Simulation summary

1. MgTiO₃ [C2/m, monoclinic]: DFT (r2SCAN) volume per atom 11.5 Å³ per atom; vs expt.: MgTiO3 (R-3): volume 10.26 Å³/atom (diffraction)
2. LaZrCo₂Ge₂ [P3̄m1, trigonal]: DFT (r2SCAN) volume per atom 18.4 Å³ per atom
3. PdP₂ [C2/c, monoclinic], -2.4% uniaxial strain along [001]: MACE-MPA-0 (machine-learned potential) volume per atom 17.0 Å³ per atom
4. CdPbSTe [Pmm2, orthorhombic]: TPSS volume per atom 30.5 Å³ per atom